Computed values

[hybrid DFT (HSE06)] ordered ZnSe₀.₅Te₀.₅ [P3m1, No. 156], -1.5% biaxial strain in the (11-20) plane, other dimensions held: computed direct band gap = 1.311 eV [expt.: unstrained ZnSe0.5Te0.5 (alloy, F-43m): band gap = 2.3 eV]
[HSE06@PBE] ordered In₀.₅Ga₀.₅Se [R3m, No. 160], +1% biaxial strain in the (0001) plane: computed direct band gap = 0.690 eV
[rev-vdW-DF2] SrTiO3 [R3m], +2.25% biaxial strain in the (11-20) plane (remark: doubtful: the cells may differ in a second way, such as a distortion that only some of them made, so their differences needn't come from the stated change): computed direct band gap = 2.576 eV [expt.: unstrained SrTiO3 (perovskite, Pm-3m): smallest direct gap = 3.75 eV (ellipsometry)]
[DFT-PBEsol] γ-CuBr [F-43m], +3% biaxial strain in the (001) plane, other dimensions held: computed direct band gap = 0.317 eV [expt.: unstrained CuBr (F-43m): band gap = 3.08 eV]